DFT results

r²SCAN run on L21 Cu2ZrIn finished: lattice parameter along the a axis = 6.387 Å; vs measured: a = 6.338 Å
r²SCAN ΔSCF on r²SCAN+rVV10 geometries run on 0.25 ML O(fcc)/Ir(111)-(2×2), C atom (bonded to 3 H and C; 3.7 Å above the adsorbate-free surface's top heavy atom) of intact adsorbed Ru(EtCp)2, areal coverage of 0.98 per square nanometer (remark: not checked against measurements; partly dissociated, with a bond stretched by over 18%) finished: initial-state part of the C 1s shift (relative to C bonded to 3 H and C in gaseous Ru(EtCp)2, after adding the adsorbate-free surface's work function) = 1.81 eV
RPBE on rescaled r²SCAN geometries run on tetragonal tantalum phosphide (TaP) [I41md], free-standing 0.57 nm thick (001) film, 4 atomic layers thick, inequivalent surfaces, Ta termination on top, T = 300 K, current ∥ the more conductive in-plane ⟨100⟩ axis (remark: not checked against measurements; functionals differ widely on its moments) finished: ballistic Landauer conductance per unit width at μ − E_F = -0.2 eV = 5.28 G₀/nm, ballistic Landauer conductance per unit width at μ − E_F = -0.1 eV = 5.05 G₀/nm, ballistic Landauer conductance per unit width at μ − E_F = +0.1 eV = 4.23 G₀/nm, ballistic Landauer conductance per unit width at μ − E_F = +0.2 eV = 3.24 G₀/nm
RPBE run on O2 adsorbed on Ru(0001), with a full layer of H in fcc hollows, coverage 0.99 per nm², intact (remark: at best metastable, as a reacted form is lower in r2SCAN+rVV10; a bond of the surface opens) finished: shortest O(adsorbate)-Ru(surface) bond length = 2.05 Å
HSE run on niobium atom replacing molybdenum in a free-standing 2H-MoS2 monolayer finished: equilibrium charge state at midgap = -1 e, most positive thermodynamically stable charge = 0.00 e, most negative stable charge state = -1 e
r²SCAN run on hexagonal silicon carbide (SiC) [P63mc], 4H phase, isotropic in-plane tensile strain in (10-10), relaxed along the plane normal (remark: past the first instability in r2SCAN) finished: out-of-plane strain at 16% biaxial strain = -3.1 %, out-of-plane strain at 18% biaxial strain = -3.4 %, out-of-plane strain at 20% biaxial strain = -3.7 %, out-of-plane strain at 22% biaxial strain = -4.2 %, out-of-plane strain at 24% biaxial strain = -4.7 %
r²SCAN-D4//ωB97X-D3(BJ) run on gas-phase dissociative ionization e⁻ + Ir(allyl)(CO)2 → Ir(allyl)(CO)⁺ + CO + 2 e⁻ (remark: not checked against measurements) finished: thermodynamic energy threshold E_thr at 0 K = 10.34 eV
RPBE run on interstitial H at the coincidence interface of B20 CoSi(001) with Ti(0001), one impurity atom per 1.15 nm², near-coincidence match of 6:15 surface cells, in-plane rotation 0°, misfit accommodated by straining the titanium 3.4% and -0.5% (remark: the same calculation in r2SCAN missed its lab check; an idealized interface, with no sites tried inside the Ti; the partner has distorted; the interface was relaxed in a higher electronic state; the conductor would break within itself first) finished: Rice-Wang ΔW_sep per solute, solute retained on the cleaved CoSi surface (< 0 embrittling) = 0.44 eV
rev-vdW-DF2 on r²SCAN+rVV10 geometries run on methylated silica glass (SiCOH) with three Si atoms per methyl group (simulation cell Si30C10O55H30), reaction Si-O + H2O → Si-OH + H-O of one molecule with one Si-O bond, lowest-lying among such bonds considered (remark: the same calculation in r2SCAN+rVV10 missed its lab check on reaction energies; the glass is a bond-switching model) finished: energy change on reaction, starting from the free gas and the gas-free glass (negative when favoured) = -0.74 eV
DD-r²SCAN run on monoclinic hafnia, oxygen divacancy, global-minimum configuration found for each charge state (remark: the pair may not be bound; not checked against measurements) finished: relaxation volume (charge state +4, electron reservoir at the VBM) = 4.5 Å^3, relaxation volume in charge state +4 with the Fermi level at the conduction band minimum = 9.5 Å^3, slope of defect formation energy vs. (001) biaxial tensile strain, charge state +4, Fermi level at VBM = 32 meV/%, formation energy strain slope, uniaxial tension ∥ [100], q = +4, E_F − E_VBM = 0 = 83 meV/%
PBEsol on HSE06 geometries run on β-Si3N4 [P63/m], Al on Si's site next to interstitial O, charge +1, spin 1, about C1 symmetry, nucleus: Si with 4 N at 1.71 to 1.77 Å, 1.77 Å from the atom with the most spin (remark: the isotropic part lacks core polarization) finished: ²⁹Si isotropic hyperfine coupling constant = 7.14 MHz, ²⁹Si dipolar hyperfine coupling T (A∥ = a_iso + 2T) = -0.02 MHz
r²SCAN run on tetragonal Ti2Rh [I4/mmm], cell and coordinates from the r²SCAN meta-GGA finished: Sharvin conductance per unit area through the (001) plane = 0.404 ×10¹⁵ S/m², Sharvin conductance per unit area through the (100) plane = 0.584 ×10¹⁵ S/m², Sharvin conductance per unit area through the (110) plane = 0.508 ×10¹⁵ S/m², Sharvin conductance per unit area through the (101) plane = 0.564 ×10¹⁵ S/m², Sharvin conductance per unit area through the (111) plane = 0.511 ×10¹⁵ S/m²
r²SCAN-D4//ωB97X-D3(BJ) run on gas-phase dissociative ionization e⁻ + LaCl2(SMe) → LaCl2⁺ + SMe + 2 e⁻ (remark: not checked against measurements) finished: thermodynamic energy threshold E_thr at 0 K = 9.55 eV
r²SCAN+rVV10//rev-vdW-DF2 run on cleavage of chlorine from surface-bound Ti(CH3)Cl3, with Ti(CH3)Cl2 and Cl both staying adsorbed, on C54-TiSi2(111) terminated by silicon (remark: this method puts whole depositions too far uphill; a pose that displaces a surface atom is lower) finished: reaction energy with each species adsorbed separately = 0.28 eV
ωB97X-D3(BJ) run on gaseous Te(SMe)2⁺, doublet, cation of: bis(methanethiolato)tellurium finished: charge on the Te atom from Hirshfeld population analysis (HPA) = 0.52 e, Hirshfeld charge on each methanethiolato ligand = 0.24 e, integrated spin density on the Te atom (Hirshfeld partitioning) = 0.58, Hirshfeld spin population on each methanethiolato ligand = 0.22
optB88-vdW//rev-vdW-DF2 run on dissociation of adsorbed Al(C2H5)F2 into adsorbed Al(C2H5)F and an adsorbed F atom on Al-terminated γ-TiAl(110) (remark: this method puts whole depositions too far uphill) finished: reaction energy with each species adsorbed separately = 0.45 eV